Computed values

Compound  Symmetry  System  Method  Remark  Result  observed
Hf₂GeS₄Se₂  Cm, monoclinic  -  B3LYP  -  calculated smallest direct gap 1.716 eV  -
SrInF5  P-1  -  evGW0@PBEsol  -  calculated smallest direct gap 7.770 eV  -
TaYN₂O  Ima2, orthorhombic  -  DFT-HSE06  -  calculated smallest direct gap 2.333 eV  TaYN2O (alloy, Pnma): band gap = 2.1 eV (diffuse reflectance)
ordered Hg₀.₄Zn₀.₆S₀.₄Te₀.₆  Imm2, orthorhombic  -1% uniaxial strain along [100]  DFT-HSE06  -  calculated smallest direct gap 0.643 eV; energy relative to the unstrained cell 0.525 meV/atom; uniaxial stress, positive in tension -0.616 GPa  -
AlScBi₂O₆  R3, rhombohedral  +0.75% biaxial strain in the (0001) plane  DFT-PBEsol  -  calculated smallest direct gap 2.971 eV  -
indium oxide  Pnnm, orthorhombic  -  DFT-HSE06  -  calculated smallest direct gap 2.397 eV  In2O3 (cubic, Ia-3): band gap = 2.8 eV
ordered InAs₀.₂Sb₀.₈  R3m, rhombohedral  on the lattice of Ga5AsSb4  DFT-HSE06  -  calculated smallest direct gap 0.362 eV  -
MgZnCd2Te4  Cm  -  TASK  -  calculated smallest direct gap 2.393 eV  -
Ga₂AgLiS₄  I4̄2m, tetragonal  -  GW (G₀W₀@r2SCAN)  -  calculated smallest direct gap 2.932 eV  -
ordered In₀.₂₅Ga₀.₅Al₀.₂₅As  Pmm2, orthorhombic  +2.4% biaxial strain in the (100) plane, other dimensions held  DFT-HSE06  -  calculated smallest direct gap 0.828 eV; energy relative to the unstrained cell 14.00 meV/atom; mean in-plane stress, positive in tension 3.657 GPa  -
skippenite (Bi2Se2Te)  R-3m  +0.75% biaxial strain in the (0001) plane  DD-r2SCANH  -  calculated smallest direct gap 1.155 eV  unstrained Bi2Se2Te (alloy, R-3m): band gap = 0.25 eV (ARPES at 10-80 K)
cesium magnesium bromide  P6₃/mmc, hexagonal  on the lattice of CsMgI3  DFT (LDA)  -  calculated smallest direct gap 3.321 eV  -
GaInScN₃  P3m1, trigonal  +1.5% uniaxial strain along [0001], other dimensions held  DFT-HSE06  -  calculated smallest direct gap 2.703 eV  -
tristrontium silicate  P4̄3m, cubic  on the lattice of Ba3SiO5  GW (G₀W₀@HSE06)  -  calculated smallest direct gap 4.930 eV  -
SnLiAs  R3̄m, rhombohedral  -  B1WC  -  calculated smallest direct gap 0.322 eV  -
calcium oxide  F4̄3m, cubic  -  DFT-HSE06  -  calculated smallest direct gap 5.356 eV  CaO (phase not stated): smallest direct gap = 6.88 eV (2 K, at X)
α-SnS  Pnma  -1.5% biaxial strain in the (001) plane  MS1  doubtful: the cell may not be fully relaxed  calculated smallest direct gap 1.246 eV  unstrained SnS (orthorhombic, Pnma): smallest direct gap = 1.3 eV
MoBiN₃  Cmcm, orthorhombic  -1% biaxial strain in the (001) plane  DFT-HSE06  -  calculated smallest direct gap 1.815 eV; energy relative to the unstrained cell 1.900 meV/atom; mean in-plane stress, positive in tension -2.188 GPa  -
scandium aluminate  R3̄, rhombohedral  -  DFT-HSE06  -  calculated smallest direct gap 6.438 eV  -
Ag₂CuLi₃At₆  P31m, trigonal  -  DFT-HSE06  -  calculated smallest direct gap 2.159 eV; hole mass (harmonic mean over directions) 0.482 m_e  -
B₂CSe  I4̄2d, tetragonal  on the lattice of B2CS  sX-LDA  -  calculated smallest direct gap 1.226 eV  -
Y2AlN3  Immm  +2.4% biaxial strain in the (010) plane  DFT-PBEsol  -  calculated smallest direct gap 1.031 eV  -
Al₃BP₃As  Pmm2, orthorhombic  -1.5% biaxial strain in the (001) plane  mBEEF  -  calculated smallest direct gap 1.309 eV  -
ilmenite-type zinc metatitanate  -  -  DFT-HSE06  -  calculated smallest direct gap 4.885 eV  band gap = 3.06 eV